Simulation summary

| Crystal | Space group | lab value | Theory | Remark | Result |
|---|---|---|---|---|---|
| fluorite-type PtAl2 | Fm-3m | - | r2SCAN meta-GGA | - | frequency of the highest phonon mode 330 1/cm; mean vibrational frequency 210 1/cm; Debye temperature from the mean phonon frequency 404 K; largest phonon DOS gap 68 1/cm; ZPVE 39.1 meV per atom; mass-specific isochoric heat capacity at 298 K 0.273 J g⁻¹ K⁻¹ |
| SrBON | P21/c | - | r2SCAN meta-GGA | - | frequency of the highest phonon mode 1344 1/cm; highest long-wavelength LO phonon frequency ωLO 1344 1/cm; mean vibrational frequency 517 1/cm; Debye temperature from the mean phonon frequency 992 K; largest phonon DOS gap 177 1/cm; ZPVE 96.2 meV per atom |
| LiGaGeO4 | R-3 | - | r2SCAN meta-GGA | - | frequency of the highest phonon mode 879 1/cm; highest long-wavelength LO phonon frequency ωLO 879 1/cm; mean vibrational frequency 416 1/cm; Debye temperature from the mean phonon frequency 797 K; largest phonon DOS gap 118 1/cm; ZPVE 77.3 meV per atom |
| MnV3O9 | C2/c | - | r2SCAN+U | - | frequency of the highest phonon mode 1030 1/cm; highest long-wavelength LO phonon frequency ωLO 1029 1/cm |
| YInTeO6 | P-31c | - | r2SCAN meta-GGA | - | frequency of the highest phonon mode 726 1/cm; highest long-wavelength LO phonon frequency ωLO 726 1/cm; mean vibrational frequency 369 1/cm; Debye temperature from the mean phonon frequency 709 K; largest phonon DOS gap 34 1/cm; ZPVE 68.7 meV per atom |
| LaNi2As2 | P4/nmm | LaNi2As2 (ThCr2Si2-type tetragonal, I4/mmm): Debye temperature = 256 K (ceramic, calorimetric, specific heat) | r2SCAN meta-GGA | - | frequency of the highest phonon mode 247 1/cm; mean vibrational frequency 152 1/cm; Debye temperature from the mean phonon frequency 292 K; largest phonon DOS gap 0 1/cm; ZPVE 28.3 meV per atom; mass-specific isochoric heat capacity at 298 K 0.292 J g⁻¹ K⁻¹ |
| Sr4Y2Cu4Fe2O15 | Fmmm | - | r2SCAN+U | has imaginary modes; may be too low, without LO-TO splitting | frequency of the highest phonon mode 762 1/cm |
| β-iron disilicide | - | Debye temperature = 630 K (0 K, calorimetric, heat capacity) | r2SCAN meta-GGA | - | frequency of the highest phonon mode 526 1/cm; mean vibrational frequency 338 1/cm; Debye temperature from the mean phonon frequency 649 K; largest phonon DOS gap 0 1/cm; ZPVE 62.9 meV per atom; mass-specific isochoric heat capacity at 298 K 0.533 J g⁻¹ K⁻¹ |